Simulation summary

formula  space group  system  theory  remark  magnetic moment [μB/atom]  experiment
Ru3VZr2Si3  Amm2, #38  +2% (001) biaxial strain, out-of-plane dimension fixed  DFT-PBE  -  0.2  -
NiFe5O8  R-3m, #166  -  DFT-PBE  not the ground state  1.6  -
RbCdNiF6  Imma  -  PBE+U  -  0.0  -
AlCo  Pm-3m, #221  in the IrAl lattice  DFT-PBE  -  0.0  -
CoMo  P4/mmm, #123  -  DFT-PBE  -  0.7  -
Ni2KCsF6  P4/mmm, #123  -  PBE+U  -  0.0  -
Ru4Cu3CaO12  Im-3, #204  -  DFT-PBEsol  -  0.0  -
Ni4PtFe5  P4/mmm, #123  -  DFT-r2SCAN  -  1.7  -
Ta4OsFe2Ir  R-3m  -2.4% uniaxial strain along [0001]  PW91  -  0.4  -
Hf2VN3  I4/mmm  -  DFT-r2SCAN  -  0.4  -
CrN  I4/mmm, #139  sheared by +1.5% between the [110] and [001] axes  DFT-PBE  -  0.0  -
L10 NiFe  P4/mmm, #123  -  AM05  -  1.6  Fe0.5Ni0.5 (alloy, Fm-3m): saturation moment per atom 1.65 μB (magnetisation)